* ZnSnO2 (P4mm): PBE+D3(BJ) V/N 17 A^3/atom
* cubic SRO: DFT (PBEsol) magnetization M 0.3 μB per atom [experiment: SrRuO3 (Pnma): saturation moment per atom = 0.32 μB]
* Hf4Se3S5 (Cm), Cm order with 58% unlike pairs: PET-OMAD-S (machine-learned potential) (remark: doubtful: it includes the strain energy of another functional's geometry) heat of formation -1.5 eV/atom
* trigonal GaIn3S2Se2 (P3m1), +3% (0001) biaxial strain: DFT (LDA) (remark: doubtful: the gap is so narrow that the bands may be inverted) electron effective mass m* 0.35 mₑ
* monoclinic Se3TeZn4 (Cm), +1% uniaxial strain parallel to [010]: Stillinger-Weber (force field) strain energy per atom 0.753 meV per atom, axial stress under uniaxial loading (tensile positive) 0.987 GPa
* α-quartz silicon dioxide, -1.2% (0001) biaxial strain: DFT (PBEsol) lattice constant a 4.899 Å, cell parameter along the c axis 5.464 Å, calculated density 2.635 g/cm³, nearest-neighbor distance averaged over all atoms 1.620 Å, shortest bond length from O to its first coordination sphere 1.620 Å, distance from oxygen to the furthest atom in its first coordination sphere 1.625 Å [experiment: unstrained SiO2 (quartz, P3121): density = 2651 kg/m³ (single crystal, trigonal 32); unstrained SiO2 (α-quartz, P3121): a = 4.91, c = 5.371 Å (natural mineral, XRD Rietveld)]
* monoclinic MgO7Zn6 (Cm), (001) biaxial strain, ε∥ = +1.5%, ε⊥ = 0: rigid-ion Morse (force field) strain energy per atom 5.057 meV per atom, ⟨σ∥⟩ (tension positive) 4.449 GPa
* cubic LiZn (Pm-3m): DFT (PBE) D(E) averaged from about 0.2 eV below to about 0.2 eV above EF 0.321 states/eV per atom, average band velocity magnitude at EF 10.92 10⁵ m/s, relative total energy (Fd-3m phase taken as zero) 63.25 meV per atom
* GaAlSb2 (P-4m2): DFT (LDA) second-order elastic constant C33 85.14 GPa, second-order elastic constant C44 40.23 GPa, Poisson's ratio (Voigt–Reuss–Hill average) 0.261, empirical-model Hv 4.792 GPa, longitudinal acoustic velocity (polycrystalline average) 4.448 km s⁻¹, vt (polycrystal) 2.530 km s⁻¹ [experiment: Al0.5Ga0.5Sb (alloy, F-43m): Knoop hardness = 335 kgf/mm², or 3.29 GPa (polycrystal)]
* Nb3Si (Pm-3m): DFT (PBEsol) D(E) averaged from about 0.2 eV below to about 0.2 eV above EF 1.022 states/eV per atom, average band velocity magnitude at EF 3.348 10⁵ m/s
* MgO (magnesia), isolated sheet: DFT (PBEsol) nearest-neighbor distance averaged over all atoms 1.985 Å, thickness between the outermost atoms 0.000 Å, lattice constant a 2.807 Å, mean Mg-site bond distance (CN = 4) 1.985 Å
* tetragonal PtRu (P4/mmm): DFT (r2SCAN) (remark: without LO-TO splitting) top zone-centre optical mode 205 cm-1
* monoclinic Li5O5Sb (C2/m): DFT (PBE) heat of formation -1.8 eV/atom
* tetragonal HfO7SnSr3 (I4mm): CHGNet 0.3.0 (machine-learned potential) (remark: without LO-TO splitting) top zone-centre optical mode 675 cm-1
* trigonal S2SeSn3 (P-3m1), -0.5% uniaxial strain parallel to [11-20]: DFT (PBEsol) lattice constant a 4.110 Å, cell parameter along the c axis 10.09 Å, calculated density 5.637 g/cm³, nearest-neighbor distance averaged over all atoms 2.890 Å, shortest bond length from S to its first coordination sphere 2.876 Å, distance from sulfur to the furthest atom in its first coordination sphere 2.882 Å
* Li2In2SiGe3O12 (P1): MACE-MPA-0 (machine-learned potential) arithmetic mean of the Voigt and Reuss shear moduli 44.55 GPa, E_Hill 114.8 GPa, Poisson's ratio (Voigt–Reuss–Hill average) 0.288, longitudinal acoustic velocity (polycrystalline average) 5.735 km s⁻¹, vt (polycrystal) 3.128 km s⁻¹, Debye temperature (elastic) 448.4 K
* trigonal MoS2Se2W (P3m1), +2% uniaxial strain parallel to [11-20]: GFN1-xTB (tight binding) direction-averaged hole mass mh (harmonic mean) 0.635 mₑ, strain energy per atom 3.405 meV per atom, axial stress under uniaxial loading (tensile positive) 2.937 GPa
* trigonal GaInSb2 (P3m1): DFT (PBE) lowest optical-branch frequency at the BZ center (negative for an imaginary mode) 34.33 cm-1
* tetragonal Ba3FFeO4 (I4/mcm): DFT (r2SCAN) magnetization M 0.0 μB per atom
* monoclinic GeMoSi (P2_1/m), +1% uniaxial strain parallel to [100]: DFT (PBE) distance from germanium to the furthest atom in its first coordination sphere 3.066 Å, average transverse strain -0.223 %
* Sn2CGe (P3m1): DFT (PBEsol) V/N 22 A^3/atom
* cubic Br6CsGeNa (F-43m): HSE06@PBE theoretical energy band gap 1.2 eV
* cubic GeSn (F-43m): DFT (PBE) bulk modulus K 44 GPa
* GaP (gallium(III) phosphide): hybrid DFT (HSE06) theoretical direct band gap 2.587 eV [experiment: smallest direct gap = 2.78 eV (E0 end point of the alloy series)]